Compound	Symmetry	System	measured	Functional	Remark	Result
In3GaP2Sb2	P3m1	-	-	MACE-MPA-0 (machine-learned potential)	-	shear modulus (Hill average) 23.05 GPa; Young's modulus (Hill average) 60.43 GPa; elastic constant C11 83.66 GPa; elastic constant C12 41.85 GPa; elastic constant C13 32.02 GPa; elastic constant C33 101.3 GPa
Ti2W5	R-3m	Ta substituting for W (next to 6 Ti and 8 W), 2.86% Ta	-	r2SCAN	-	density of states within about 0.4 eV of the Fermi level 0.838 states/eV per atom
CuAlSSe	Cc	-	-	PBEsol	without LO-TO splitting	highest zone-center phonon frequency 424 cm-1
Zr2TiS2Se4	P3m1	Ta substituting for Zr (next to 6 Se), 1 in 8	-	r2SCAN+SOC	doubtful: it includes the strain energy of another functional's geometry	substitution energy 1.96 eV
Y2IrNi3As4 (yttrium iridium nickel arsenide)	P-4m2	neutral iridium interstitial (Ir_i), 30 atoms/cell	-	r2SCAN	doubtful: a label or description may not fit the structure that was computed	density of states within about 0.4 eV of the Fermi level 0.433 states/eV per atom
tantalum dioxide fluoride	Ima2	tungsten at the tantalum position (W_Ta), on 1 of 8 sublattice sites	-	PBEsol	doubtful	substitution energy 3.19 eV
intermetallic TiPtCuAl (110) surface	F-43m	10.8 Å slab	-	HSE06	-	work function 4.34 eV
TlIO4	I41/a	(100) surface, 8.8 Å film	-	PBEsol	-	surface energy 0.20 J/m2
intermetallic BaScSn (100) surface	P4/nmm	7.4 Å slab	-	HSE06	-	work function 3.03 eV
TaNbAs2Se2	C2/c	-	-	r2SCAN+SOC	doubtful: the cell and its end members may not have kept one structure	energy of mixing from TaAsSe and NbAsSe in the Immm structure -1.249 meV/atom
NaHgBiF6 (sodium mercury bismuth fluoride)	P3	neutral fluorine-site vacancy (V_F) (next to 1 Bi, 8 F, 2 Hg and 1 Na), 27 atoms/cell	-	HSE06	-	mean outward shift of the defect site's first shell of neighbours 0.023 Å; largest shift of a host atom 0.567 Å
intermetallic Hf2CoNi6	C2/m	-	-	PET-OMat-S (machine-learned potential)	-	formation energy -0.44 eV/atom
aluminium diboride (10-11) surface	P6/mmm	10.2 Å slab	-	SCAN+rVV10	-	density of states within about 0.2 eV of the Fermi level 0.087 states/eV per atom
U2AsN2	P-3m1	neutral arsenic-site vacancy (V_As), vs. pure elements, 30 atoms/cell	-	r2SCAN	-	formation energy 2.71 eV
SrPdAg	Imma	-	-	r2SCAN	-	bulk modulus 70 GPa
In2Al3P3As2 (010) surface	Cm	4.0 Å slab	-	PBEsol	-	electron affinity 3.74 eV
Ti2PBi	P63/mmc	Te substituting for P, 1 in 8	-	LDA	-	density of states within about 0.4 eV of the Fermi level 0.544 states/eV per atom
CsReCl6 (cesium rhenium chloride)	R-3	(11-20)-oriented surface, 9.3 Å slab	-	LDA	-	calculated band gap 0.00 eV
BiSbSe2Te	P-1	-	BiSbSe2Te (alloy, R-3m): band gap = 0.26 eV (5 K, onset of infrared transmittance)	r2SCAN+D3(BJ)	-	calculated widest gap near the Fermi level 0.799 eV; calculated gap between filled and empty levels 0.799 eV
In5GaAs2Sb4	P1	neutral antimony-site vacancy (V_Sb) (site 2 of 4), vs. pure elements, 36 atoms/cell	-	HSE06	doubtful: it includes the strain energy of another functional's geometry	formation energy 2.60 eV
LaYO2Te	I4mm	-	-	r2SCAN	-	volume 20.8 Å³/atom
D019 Fe3Ga	P63/mmc	(10-10) surface, 13.2 Å film	-	HSE06	doubtful	work function 4.49 eV
NbSe5 (niobium selenide)	Cmcm	ultrathin sheet, layer number N = 1	-	BEEF-vdW	-	calculated band gap 0.00 eV
A15 V3Pd	-	titanium at the palladium position (Ti_Pd), on 1 of 8 sublattice sites	-	r2SCAN+SOC	-	substitution energy 0.24 eV
Zr2TiMoSe8	C2/m	-	-	r2SCAN+rVV10	-	volume 23.1 Å³/atom
indium monophosphide	-	yttrium at the indium position (Y_In), on 1 of 16 sublattice sites	-	r2SCAN	-	lattice constant a 5.934 Å; mean distance from the doped site to its 4 nearest neighbours 2.692 Å; change in volume per atom 1.378 %
L12 FePd3 (311) surface	-	6.9 Å slab	-	TM	-	density of states within about 0.2 eV of the Fermi level 0.792 states/eV per atom; spin polarisation near the Fermi level -44.68 %; largest spin moment on one atom 3.344 μB
Mg3Nb6O11 (magnesium niobium oxide)	P-3m1	chromium at the magnesium position (Cr_Mg) (6-fold site), on 1 of 6 sublattice sites	-	vdW-DF2	doubtful	net spin moment of the cell 2.055 μB
Nb2MoVS8	Pmm2	neutral S vacancy (next to 2 Mo and 1 Nb), 24-atom cell	-	r2SCAN+D3(BJ)	-	density of states within about 0.4 eV of the Fermi level 0.343 states/eV per atom; spin polarisation near the Fermi level -25.99 %; net spin moment of the cell 4.699 μB; largest spin moment on one atom 1.234 μB
Ba6NO3F2 (010) surface	C2/m	5.9 Å slab	-	PBEsol	-	surface energy 0.49 J/m2
LiCaMgSiN3	C2/m	carbon at the nitrogen position (C_N) (4-fold site), on 1 of 12 sublattice sites	LiCaMgSiN3 (C2/m): band gap = 4.6 eV (powder, doped, UV/vis reflectance edge)	r2SCAN+rVV10	-	calculated widest gap near the Fermi level 2.151 eV; calculated gap between filled and empty levels 0.845 eV
YFeRuAsP	C2	-	-	MACE-MPA-0 (machine-learned potential)	-	volume 15.8 Å³/atom